Simulation summary

compound  symmetry  theory  remark  formation energy [eV per atom]  measured
SrCAs2  R-3m  r²SCAN  -  0.04  -
W3Re2  R-3m  optB86b-vdW  -  0.07  -
SrAlSi  P-6m2  optB88-vdW  -  -0.54  -
half-Heusler LiZnAs  -  LAK  -  -0.59  -
NbGa3  I4/mmm  GGA-PBEsol  -  -0.37  -
BPSe4  I-4  r²SCAN  -  -0.14  -
RhCuTi2  P4/mmm  DFT-LDA  doubtful: it includes the strain energy of another functional's geometry  -0.41  -
xenotime-type LuPO4  -  DFT-LDA  -  -3.32  formation enthalpy = -1956 kJ/mol (powder, 298.15 K, oxide-melt solution calorimetry)
Ga2BP3  P3m1  r²SCAN  -  -0.26  -
LaSn2Pb  P4/mmm  PET-OMAD-S (machine-learned potential)  -  -0.51  -
AlBNAs  R3m  SCAN  -  -0.72  -
gamma-TiAl  P4/mmm  GGA-PBEsol  -  -0.41  formation enthalpy = -72.7 kJ/mol, or -0.377 eV per atom